Calculated properties

Crystal, Space group, Case, Method, Remark, Result, observed
scheelite-type BaMoO4, -, -, TASK, -, calculated electronic band gap 5.04 eV, band gap = 4.43 eV (Urbach fit of absorption edge)
MoSi2-type AlAu2, I4/mmm, "Sn on the Al site, 1/16 substitution", rev-vdW-DF2, doubtful: it includes the strain energy of another functional's geometry, substitutional energy 1.59 eV, -
Li2Ba2ZrS5, C2/m, -, HSE, -, ΔE_f -1.94 eV/atom, -
tetragonal AgAl2Mn, P4/mmm, "(110) slab, 7.9 Å thin film", HSE, -, N(E) within ~0.2 eV of E_F 0.286 states/eV per atom; highest spin magnetic moment among all atomic sites 4.079 Bohr magnetons, -
rhombohedral F3Na, R-3m, "Cl on the F site (4-fold site), 1/24 substitution", DSH, -, calculated maximum gap around the Fermi energy 6.089 eV; calculated HOMO-LUMO gap 6.089 eV, -
tetragonal CuGa2LaZn, I-4m2, "(100) slab, 4.3 Å thin film", HSE, -, work function Φ 3.84 eV, -
tetragonal CsCuNa2O2, I4/mmm, "neutral missing Na atom, calculated in a cell of 30 atoms", r²SCAN, -, net magnetic moment of the simulation cell (spin only) 1 Bohr magnetons; highest spin magnetic moment among all atomic sites 0.100 Bohr magnetons, -
tetragonal AuGaMg2Sr, I4mm, -, HSE, -, calculated electronic band gap 0.00 eV, -